[LDA+U] AgSe2NbO7 (space group Cmcm): computed lowest direct band-gap energy E_dir = 1.039 eV; vs measured: band gap 3.12 eV (powder, 295 K, diffuse reflectance)
[PW91] Pt1 Se6 Sn1 Zr1 (space group No. 146): computed lowest direct band-gap energy E_dir = 0.820 eV
[r2SCAN0] ceria (CeO2) (space group Fm-3m), -1% biaxial strain in the (111) plane: computed lowest direct band-gap energy E_dir = 4.808 eV; vs measured: unstrained CeO2 (cubic fluorite, Fm-3m): smallest direct gap 3.27 eV (powder, UV-vis absorption)
[DFT-HSE06] C1 Ge1 O4 (space group No. 5), under 5 GPa pressure: computed lowest direct band-gap energy E_dir = 4.985 eV
[GW (G₀W₀@PBE)] A-La2O3, uniaxial [11-20] strain of +1%: computed lowest direct band-gap energy E_dir = 5.274 eV; vs measured: La2O3 (C-form, Ia-3): optical gap 5.6 eV (film, onset of strong absorption, UV absorption edge)
[GW (G₀W₀@LDA)] sphalerite-type CdTe, (001) biaxial strain, ε = -3%: computed lowest direct band-gap energy E_dir = 1.365 eV; vs measured: unstrained CdTe (F-43m): band gap 1.45 eV (bulk)
[GW (G₀W₀@PBE)] Ge1 Si7 (space group No. 215): computed lowest direct band-gap energy E_dir = 0.904 eV
[GW (G₀W₀@PBEsol)] Ba1 O3 Ti1 (space group No. 99), at the lattice parameters of PbTiO3: computed lowest direct band-gap energy E_dir = 4.554 eV; vs measured: unstrained Ba1 O3 Ti1 (P4mm): smallest direct gap 3.05 eV (298 K, optical absorption)
[GLLB-SC] Ba1 O6 Pb1 Sn2 (space group No. 123), uniaxial [001] strain of +1%: computed lowest direct band-gap energy E_dir = 3.777 eV
[DFT-PBEsol] H2 N1 Na1 (space group No. 82), under 2 GPa pressure: computed lowest direct band-gap energy E_dir = 2.187 eV
[HSE06@PBE] α-Ga2O3 (space group No. 167), (0001) biaxial strain, ε = +1%: computed lowest direct band-gap energy E_dir = 3.905 eV; vs measured: unstrained Ga2O3 (α (corundum), R-3c): smallest direct gap 5.3 eV
[AM05] Ba2ScNbO6 (space group P4/mmm): computed lowest direct band-gap energy E_dir = 0.712 eV